DFT results

Within GGA-PBEsol, Ag4Zn (space group C2/m) is found to have a density of states within about 0.2 eV of the Fermi level of 0.266 states/eV per atom, a shear modulus (Hill average) of 26.76 GPa, a Young's modulus (Hill average) of 74.63 GPa, a Poisson's ratio (Hill average) of 0.394, a longitudinal speed of sound in a polycrystal of 3.872 km/s and a transverse speed of sound in a polycrystal of 1.617 km/s. Within GGA-PBEsol, a sulfur substitutional on antimony (SSb) in In7As5Sb2 (space group C2/m) (1 in 4) is found to have a density of states within about 0.4 eV of the Fermi level of 0.457 states/eV per atom. PdHfSi (space group Pnma) was studied in r²SCAN, where its lattice constant a equals 6.572 Å, its lattice constant b equals 3.862 Å, its lattice constant c equals 7.558 Å, its density equals 10.84 g/cm³, its mean distance to the nearest neighbour equals 2.560 Å and its shortest distance between two atoms equals 2.476 Å. Experiment gives it a = 6.57, b = 3.874, c = 7.565 Å (diffraction, on the paper's own axes). YPd4Zn8 (space group C2/m) was studied in r²SCAN, where its lattice constant a equals 10.23 Å, its lattice constant b equals 8.675 Å and its lattice constant c equals 5.417 Å. Within HSE12s+SOC, In3MgCa2Sr2 (space group R3m) is found to have a density of states within about 0.4 eV of the Fermi level of 0.465 states/eV per atom and an energy of mixing from Sr4MgIn3 and Ca4MgIn3 in the R-3m structure of 4.231 meV/atom. Al3Pt4Ca2Si (space group P-4m2) was studied in BEEF-vdW, where its density of states within about 0.4 eV of the Fermi level equals 0.490 states/eV per atom. A tantalum substitutional on scandium (TaSc) (next to 8 Ag) in Ag4RhSc5 (space group P4/mmm) (1 in 20) was studied in r2SCAN+D3(BJ), where its density of states within about 0.4 eV of the Fermi level equals 0.791 states/eV per atom. Within HSE, the (010) face of ordered Sc0.75Ga0.25N (space group C2/m) (4.7 Å film) is found to have a calculated band gap of 1.45 eV.